Benchmark for NaNO2 (Imm2)

### Formation energy
| source | value | notes |
|---|---|---|
| LDA | -1.145 eV/atom | calculated |
| rVV10 | -0.982 eV/atom | calculated |
| r²SCAN+rVV10 | -0.977 eV/atom | calculated |
| PBEsol | -0.954 eV/atom | calculated |
| PBEsol+D3 | -1.126 eV/atom | calculated |
| PBE0 | -0.858 eV/atom | calculated |
| vdW-DF2 | -0.982 eV/atom | calculated |
| HSEsol | -0.913 eV/atom | calculated |
| r²SCAN+D4 | -0.963 eV/atom | calculated |
| vdW-DF-cx | -0.965 eV/atom | calculated |
| r2SCAN | -0.933 eV/atom | calculated |
| vdW-DF3-opt2 | -1.003 eV/atom | calculated |
| PBE | -0.896 eV/atom | calculated |
| revPBE | -0.779 eV/atom | calculated |
| expt. | -358.7 kJ/mol, or -0.9294 eV/atom | formation enthalpy, 298 K |
| expt. | -359 kJ/mol, or -0.9302 eV/atom | formation enthalpy, 298 K, tabulated standard enthalpy |

### Debye temperature
| source | value | notes |
|---|---|---|
| PBEsol | 327.6 K | calculated |
| r2SCAN | 344 K | calculated |
| expt. | 302 K | single crystal, calorimetric, specific heat below about 4 K |

### Highest zone-center phonon (calculated without LO-TO splitting)
| source | value | notes |
|---|---|---|
| MACE-MPA-0+D3(BJ) (machine-learned potential) | 1326 cm⁻¹ | calculated |
| HSE06 | 1428 cm⁻¹ | calculated |
| optB86b-vdW | 1309 cm⁻¹ | calculated |
| AM05 | 1347 cm⁻¹ | calculated |
| PBE0 | 1429 cm⁻¹ | calculated |
| LDA | 1365 cm⁻¹ | calculated |
| r2SCAN | 1367 cm⁻¹ | calculated |
| B3LYP | 1386 cm⁻¹ | calculated |
| PBE | 1314 cm⁻¹ | calculated |
| vdW-DF3-opt2 | 1312 cm⁻¹ | calculated |
| PBEsol | 1343 cm⁻¹ | calculated |
| HSEsol | 1445 cm⁻¹ | calculated |
| PBE+D3 | 1321 cm⁻¹ | calculated |
| vdW-DF-cx | 1316 cm⁻¹ | calculated |
| expt. | 1327 cm⁻¹ | powder, Raman |
| expt. | 1320 cm⁻¹ | ferroelectric, 298 K, A1 internal mode nu1, only TO modes listed |

### Volume
| source | value | notes |
|---|---|---|
| r²SCAN+D3(BJ) | 12.66 Å³/atom | calculated |
| Hartree-Fock | 13.65 Å³/atom | calculated |
| optB88-vdW | 13.08 Å³/atom | calculated |
| PBEsol | 13.27 Å³/atom | calculated |
| r²SCAN+rVV10 | 12.6 Å³/atom | calculated |
| r²SCAN0 | 12.76 Å³/atom | calculated |
| PBE0 | 13.5 Å³/atom | calculated |
| LDA | 12.06 Å³/atom | calculated |
| MACE-MPA-0 (machine-learned potential) | 14.04 Å³/atom | calculated |
| rev-vdW-DF2 | 13.28 Å³/atom | calculated |
| HSEsol | 12.95 Å³/atom | calculated |
| HSE06 | 13.49 Å³/atom | calculated |
| PBE+D4 | 13.57 Å³/atom | calculated |
| PBE | 13.98 Å³/atom | calculated |
| expt. | 13.83 Å³/atom | diffraction |
| expt. | 13.00 Å³/atom | 30 K, diffraction |

### Band gap
| source | value | notes |
|---|---|---|
| Hartree-Fock | 14.12 eV | calculated |
| DD-PBE0 | 7.15 eV | calculated |
| PBE0 | 5.14 eV | calculated |
| PBEsol | 2.39 eV | calculated |
| PBE+D4 | 2.45 eV | calculated |
| GAM | 2.56 eV | calculated |
| DD-r²SCANH | 7.65 eV | calculated |
| PBE | 2.45 eV | calculated |
| HSE06 | 4.40 eV | calculated |
| GW (G₀W₀@r²SCAN) | 7.09 eV | calculated |
| LDA | 2.28 eV | calculated |
| mBJ | 4.61 eV | calculated |
| r2SCAN | 2.83 eV | calculated |
| PBE+D3(BJ) | 2.44 eV | calculated |
| expt. | 3.22 eV | optical gap, 77 K, optical absorption onset |
| expt. | 3.14 eV | optical gap, single crystal, 298 K, approximate, optical absorption edge |